[PET-MAD-S 1.6 (machine-learned potential)] W2Mo (P-3m1, #164), +0.75% isotropic strain within the (0001) plane (remark: without LO-TO splitting): highest-frequency Γ mode without LO–TO splitting = 198 cm^-1
[SevenNet-0 (machine-learned potential)] BiNbO4 (Cmmm, #65) (remark: without LO-TO splitting): highest-frequency Γ mode without LO–TO splitting = 702 cm^-1; vs experiment: BiNbO4 (Pnna): highest zone-centre phonon 894 cm⁻¹ (powder, Raman scattering at room temperature)